## Cd3HgS2Se2 (space group Pm)
Stillinger-Weber (force field) results
volume: 26.3 A^3/atom

## potassium iron telluride KFeTe2 (space group C2/c, no. 15)
DFT-PBEsol results
theoretical density: 4.744 g/cm3
average nearest-neighbour interatomic distance: 2.748 Å
lattice constant a: 7.461 Å
b-axis length: 12.33 Å
c lattice constant: 5.814 Å
conventional-cell β: 113.5 degrees

## ZrSiTe (space group P4/nmm)
DFT (LDA) results
remark: doubtful
Voigt–Reuss–Hill shear modulus: 65.97 GPa
modulus of elasticity (Hill average): 160.5 GPa
elastic tensor component C11: 214.0 GPa
elastic tensor component C12: 61.27 GPa
elastic tensor component C13: 72.80 GPa
elastic tensor component C33: 88.62 GPa

## potassium zirconium tungsten oxide K2ZrWO6 (space group P4/mmm, no. 123), -2.4% biaxial strain in the (100) plane
SCAN results
DOS within ~0.2 eV of E_F: 0.099 states/eV per atom

## beta-Y2Si2O7 (space group C2/m)
HSE06@PBE results
computed minimum direct band gap: 6.692 eV

## cristobalite-type GeO2 (space group P4_12_12, no. 92), +1% biaxial strain in the (001) plane
DFT-PBE results
energy relative to the unstrained structure: 0.232 meV/atom
average in-plane stress (tensile positive): 0.422 GPa

## C5 Ge3 Pb4 Ta4 (space group P3m1, no. 156)
rev-vdW-DF2 results
DOS within ~0.4 eV of E_F: 0.545 states/eV per atom

## La2ScAlO6 (space group P4/mmm), at 10 GPa
DFT-PBEsol results
computed minimum direct band gap: 2.857 eV

## wurtzite InSb (space group P6_3mc, no. 186)
r²SCANh results
computed minimum direct band gap: 0.164 eV
expt.: InSb (sphalerite, F-43m): band gap = 0.17 eV (300 K, direct)

## S3 Se5 Sn4 (space group Cm, no. 8)
DFT (LDA) results
remark: doubtful
hole eff. mass (directional harmonic avg.): 0.688 m₀

## C1 N3 Ta4 (space group Cmmm, no. 65)
BLYP results
DOS within ~0.2 eV of E_F: 0.342 states/eV per atom

## Ge1 Si2 Sn1 (space group P3m1, no. 156), -1.6% uniaxial strain along [11-20]
GFN1-xTB (tight binding) results
volume: 24.7 A^3/atom

## rutile SnO2
HSEsol results
computed energy gap: 2.25 eV
expt.: band gap = 3.6 eV (n-type)

## intermetallic MnFe2CoNi8 (space group C2/m, no. 12), -1% uniaxial strain along [100]
SevenNet-0 (machine-learned potential) results
energy relative to the unstrained structure: 0.586 meV/atom
σ (uniaxial, tension positive): -1.625 GPa

## Al1 B1 N2 (space group P3m1, no. 156)
PBEsol+D3(BJ) results
hole eff. mass (directional harmonic avg.): 0.847 m₀

## Zn3Al2O6 (space group R3m)
SevenNet-l3i5 (machine-learned potential) results
Voigt–Reuss–Hill shear modulus: 52.74 GPa
modulus of elasticity (Hill average): 143.0 GPa
elastic tensor component C11: 231.7 GPa
elastic tensor component C12: 146.7 GPa
elastic tensor component C13: 104.6 GPa
elastic tensor component C33: 315.6 GPa

## Ge2 S3 Sc2 Se2 (space group P3m1, no. 156), -0.5% biaxial strain in the (0001) plane
r²SCAN+rVV10 results
volume: 21.5 A^3/atom

## Al1 Ga1 N1 Sb1 (space group R3m, no. 160), at 4 GPa
DFT (LDA) results
volume: 16.8 A^3/atom

## CdI2-type PdTe2, at 4 GPa
DFT (r2SCAN) results
volume: 23.5 A^3/atom
expt.: PdTe2 (P-3m1) at ambient pressure: volume = 23.90 Å³/atom (113 K, diffraction)

## lithium cadmium hydride LiCdH2 (space group P4/mmm, no. 123), at 2.5 GPa
DFT (LDA) results
volume: 10.5 A^3/atom

## scandium aluminum arsenide ScAlAs2 (space group I4_1/amd, no. 141)
DFT (r2SCAN) results
DOS within ~0.2 eV of E_F: 0.112 states/eV per atom

## lithium ruthenium nitride LiRuN (space group P6_3mc, no. 186)
TPSS results
remark: doubtful; without LO-TO splitting
highest optical phonon frequency at Γ: 611 cm^-1

## cubic perovskite CsPbF3
DFT-PBE results
computed energy gap: 2.71 eV

## aluminum indium gallium oxide AlIn2GaO6 (space group R3, no. 146)
DFT-PBEsol results
computed minimum direct band gap: 2.148 eV

## Li (space group Im-3m)
DFT-PBE results
B_0: 14 GPa
expt.: bulk modulus = 11.6 GPa (bcc, 298 K)

## Br1 N1 Ti2 (space group Pmm2, no. 25), +0.75% biaxial strain in the (001) plane
DFT-PBE results
lattice constant a: 3.057 Å
b-axis length: 3.166 Å
c lattice constant: 5.971 Å
theoretical density: 5.448 g/cm3
average nearest-neighbour interatomic distance: 2.303 Å
minimum distance from Br to its nearest neighbors: 2.690 Å

## B5 N2 P3 (space group Imm2, no. 44), +2% biaxial strain in the (010) plane
GFN1-xTB (tight binding) results
computed minimum direct band gap: 2.076 eV

## orthorhombic AgF2, -2% uniaxial strain along [100]
DFT (LDA) results
DOS within ~0.4 eV of E_F: 0.592 states/eV per atom

## ilmenite LiNbO3, -1.2% biaxial strain in the (0001) plane
PET-OMat-S (machine-learned potential) results
frequency of the lowest Γ-point optical mode (negative values denote imaginary frequencies): 162.1 cm^-1

## PtNiGeSi (space group P4mm)
PET-OMat-S (machine-learned potential) results
frequency of the lowest Γ-point optical mode (negative values denote imaginary frequencies): 77.94 cm^-1

## Ag2Cu3Al3 (space group C2/m)
EAM (force field) results
volume: 15.4 A^3/atom

## As1 Ce2 O2 (space group I4/mmm, no. 139)
SevenNet-0 (machine-learned potential) results
remark: without LO-TO splitting
highest optical phonon frequency at Γ: 418 cm^-1